According to DFT (r2SCAN), Co$_{2}$NiSi$_{3}$ (space group P4/mmm, No. 123) has a D(E) averaged from about 0.2 eV below to about 0.2 eV above E$_{F}$ of 0.619 states/eV per atom.
According to hybrid DFT (HSE06), W$_{5}$Ta$_{3}$ (space group Pmm2, No. 25) has a D(E) averaged from about 0.2 eV below to about 0.2 eV above E$_{F}$ of 0.635 states/eV per atom.
At the hybrid DFT (HSE06) level, RhMoZrHf (space group P4mm, No. 99) shows a D(E) averaged from about 0.2 eV below to about 0.2 eV above E$_{F}$ of 0.618 states/eV per atom, a Fermi velocity averaged over the Fermi surface of 4.292 10⁵ m/s, an isotropic shear modulus μ (Hill approximation) of 50.14 GPa, an E$_{Hill}$ of 137.4 GPa, a second-order elastic constant C$_{11}$ of 230.4 GPa and a second-order elastic constant C$_{12}$ of 194.9 GPa.
According to DFT (r2SCAN), La2SnSe (space group P4/mmm) has a D(E) averaged from about 0.2 eV below to about 0.2 eV above E$_{F}$ of 0.223 states/eV per atom and a Fermi velocity averaged over the Fermi surface of 5.044 10⁵ m/s.
According to AM05, ZrRhAl2 (space group Cmcm) has a D(E) averaged from about 0.2 eV below to about 0.2 eV above E$_{F}$ of 0.607 states/eV per atom.
At the DFT-LDA level, TaRuAl (space group Cmcm) shows a D(E) averaged from about 0.2 eV below to about 0.2 eV above E$_{F}$ of 0.435 states/eV per atom.
At the optB88-vdW level, HfSnS2Te2 (space group P-3m1) shows a D(E) averaged from about 0.2 eV below to about 0.2 eV above E$_{F}$ of 0.208 states/eV per atom.
At the DFT-LDA level, Au$_{2}$Ti$_{3}$Ta (space group Amm2, No. 38) shows a D(E) averaged from about 0.2 eV below to about 0.2 eV above E$_{F}$ of 1.006 states/eV per atom.
According to DFT (r2SCAN), MoSi2-type Ti2Zn (space group I4/mmm) has a D(E) averaged from about 0.2 eV below to about 0.2 eV above E$_{F}$ of 0.840 states/eV per atom, a Fermi velocity averaged over the Fermi surface of 3.050 10⁵ m/s, a direction-averaged ω$_{p}$ of 3.875 eV, an unscreened plasma energy in the basal plane of 4.053 eV, a c-axis Drude plasma frequency of 3.492 eV and a ⟨ρλ⟩ (orientational average) of 11.04 10⁻¹⁶ Ω m².
According to MS2, Mo$_{2}$Ge (space group P$\bar{3}$m1, No. 164) has a D(E) averaged from about 0.2 eV below to about 0.2 eV above E$_{F}$ of 0.738 states/eV per atom and a Fermi velocity averaged over the Fermi surface of 5.618 10⁵ m/s.
When AlMn2B2 (Cmmm) is measured, the ordered moment is 0.71 μB (for Mn, 1.6 K, neutron powder diffraction). According to hybrid DFT (HSE06), AlMn$_{2}$B$_{2}$ MAB phase (space group Cmmm, No. 65) (remark: doubtful: the run may have ended in a false, metastable or unconverged electronic or spin state) has a D(E) averaged from about 0.2 eV below to about 0.2 eV above E$_{F}$ of 0.103 states/eV per atom, a near-E$_{F}$ spin polarization of 99.21 % and a largest single-site spin moment (m$_{max}$) of 0.624 Bohr magnetons.
According to DFT (r2SCAN), PtHfGe$_{2}$ (space group P4/nmm, No. 129) (in the unit cell of HfCoGe$_{2}$) has a D(E) averaged from about 0.2 eV below to about 0.2 eV above E$_{F}$ of 0.386 states/eV per atom.
According to DFT (PBEsol), Al$_{2}$CoRu (space group Fm$\bar{3}$m, No. 225) has a D(E) averaged from about 0.2 eV below to about 0.2 eV above E$_{F}$ of 0.602 states/eV per atom, a Fermi velocity averaged over the Fermi surface of 4.406 10⁵ m/s, a direction-averaged ω$_{p}$ of 5.673 eV and a ⟨ρλ⟩ (orientational average) of 9.777 10⁻¹⁶ Ω m².
At the AM05+SOC level, SrPtZnAl2 (space group I4mm) shows a D(E) averaged from about 0.2 eV below to about 0.2 eV above E$_{F}$ of 0.528 states/eV per atom.
According to r2SCAN+D3(BJ), PbSn (space group P-6m2) has a D(E) averaged from about 0.2 eV below to about 0.2 eV above E$_{F}$ of 0.141 states/eV per atom.
At the r2SCAN+SOC level, ZrLiSe$_{2}$ (space group P$\bar{3}$m1, No. 164) shows a D(E) averaged from about 0.2 eV below to about 0.2 eV above E$_{F}$ of 0.408 states/eV per atom and a Fermi velocity averaged over the Fermi surface of 5.133 10⁵ m/s.
At the DFT (r2SCAN) level, CaNiZnAl2 (space group I4mm) (on the lattice of SrNiZnAl2) shows a D(E) averaged from about 0.2 eV below to about 0.2 eV above E$_{F}$ of 0.560 states/eV per atom.
At the HSE12 level, CuIr (space group P4mm, No. 99) shows a D(E) averaged from about 0.2 eV below to about 0.2 eV above E$_{F}$ of 0.537 states/eV per atom.
According to vdW-DF3-opt1, PtGe (space group P3m1, No. 156) (in the unit cell of SnGe) has a D(E) averaged from about 0.2 eV below to about 0.2 eV above E$_{F}$ of 0.896 states/eV per atom.
According to DFT (r2SCAN), Ga$_{4}$InN$_{3}$Sb$_{2}$ (space group R3m, No. 160) has a D(E) averaged from about 0.2 eV below to about 0.2 eV above E$_{F}$ of 0.263 states/eV per atom.
According to DFT (PBEsol), AlCoTa (space group Imma, No. 74) has a D(E) averaged from about 0.2 eV below to about 0.2 eV above E$_{F}$ of 1.164 states/eV per atom, an isotropic shear modulus μ (Hill approximation) of 113.0 GPa, an E$_{Hill}$ of 287.5 GPa, a ν$_{H}$ of 0.272, a v$_{L}$ (polycrystal) of 5.753 km/s and a polycrystalline shear wave velocity of 3.217 km/s.
At the DFT (PBEsol) level, MnFeSi8 (space group Cmmm) shows a D(E) averaged from about 0.2 eV below to about 0.2 eV above E$_{F}$ of 0.482 states/eV per atom and a near-E$_{F}$ spin polarization of -10.63 %.
At the vdW-DF-C09 level, Al$_{3}$Cu (space group Pmmn, No. 59) shows a D(E) averaged from about 0.2 eV below to about 0.2 eV above E$_{F}$ of 0.299 states/eV per atom.
According to hybrid DFT (HSE06), AlAu$_{2}$Zr (space group Fm$\bar{3}$m, No. 225) has a D(E) averaged from about 0.2 eV below to about 0.2 eV above E$_{F}$ of 0.258 states/eV per atom and a Fermi velocity averaged over the Fermi surface of 9.378 10⁵ m/s.
At the DFT (PBEsol) level, TaIrPdNi (space group I-4m2) shows a D(E) averaged from about 0.2 eV below to about 0.2 eV above E$_{F}$ of 0.689 states/eV per atom, a Fermi velocity averaged over the Fermi surface of 3.230 10⁵ m/s, an isotropic shear modulus μ (Hill approximation) of 115.1 GPa, an E$_{Hill}$ of 302.8 GPa, a second-order elastic constant C$_{11}$ of 360.0 GPa and a second-order elastic constant C$_{12}$ of 223.3 GPa.
According to hybrid DFT (HSE06), Cu$_{2}$Au$_{3}$La (space group P6/mmm, No. 191) has a D(E) averaged from about 0.2 eV below to about 0.2 eV above E$_{F}$ of 0.525 states/eV per atom.
At the hybrid DFT (HSE06) level, SrYO4 (space group Cm) (remark: doubtful: a missing or small moment may come from starting with too little spin, or none) shows a D(E) averaged from about 0.2 eV below to about 0.2 eV above E$_{F}$ of 0.340 states/eV per atom.
According to r2SCAN+SOC, CuAu$_{2}$Pt$_{3}$ (space group P$\bar{3}$m1, No. 164) (uniaxial ε_[1$\bar{1}$00] = -1.5%, ε$_{⊥}$ = 0) has a D(E) averaged from about 0.2 eV below to about 0.2 eV above E$_{F}$ of 0.479 states/eV per atom.
At the hybrid DFT (HSE06) level, Cu$_{4}$KP$_{3}$ (space group R$\bar{3}$m, No. 166) shows a D(E) averaged from about 0.2 eV below to about 0.2 eV above E$_{F}$ of 0.365 states/eV per atom.
According to DFT-LDA, Au$_{5}$V (space group P4/mmm, No. 123) (remark: not the ground state; doubtful) has a D(E) averaged from about 0.2 eV below to about 0.2 eV above E$_{F}$ of 0.668 states/eV per atom.
At the DFT (r2SCAN) level, VTi2SiC4 (space group P3m1) (on the lattice of TaTi2SiC4) shows a D(E) averaged from about 0.2 eV below to about 0.2 eV above E$_{F}$ of 0.335 states/eV per atom.
According to hybrid DFT (HSE06), Zr$_{2}$Te (space group P6$_{3}$/mmc, No. 194) has a D(E) averaged from about 0.2 eV below to about 0.2 eV above E$_{F}$ of 0.342 states/eV per atom.